Calculated properties

trigonal TiWSiC3 (P3m1, No. 156); MS-PBEl; atomic volume 12.2 Å^3/atom
monoclinic Cu2LiNa2FrP2 (C2/m, No. 12), P = 4 GPa; hybrid DFT (HSE06); computed Eg^dir 1.005 eV; optical transition energy (median) 3.854 eV
BaZnO2 (P3121); rigid-ion Morse (force field); atomic volume 17.1 Å^3/atom [expt.: volume 16.84 Å³/atom (diffraction)]
trigonal Al5Pt4Ni (P3m1, No. 156); r2SCAN+rVV10; density of electronic states g(E) within roughly 0.2 eV on either side of the Fermi level 0.383 states/eV per atom
tetragonal ZnCd3S3Se (P4/mmm, No. 123); PET-MAD-S 1.6 (machine-learned potential); C44 37.95 GPa; Poisson's ratio (Hill) 0.301; longitudinal sound speed in the polycrystalline material 4.669 km/s; isotropic aggregate VS 2.491 km/s; elastic-constant Debye temperature TD 305.1 K
triclinic PtNi3La4O10 (P-1, No. 2), under biaxial strain of -3% in the (001) plane; DFT (PBEsol); net magnetization 0.17 μ_B/atom
tetragonal Nb4N3, [001], [100] shear strain component = +6.75%; optB88-vdW; density of electronic states g(E) within roughly 0.2 eV on either side of the Fermi level 0.382 states/eV per atom
rhombohedral Pt3O8 (R-3, No. 148), under biaxial strain of +2% in the (0001) plane; revTPSS; density of electronic states g(E) within roughly 0.4 eV on either side of the Fermi level 0.656 states/eV per atom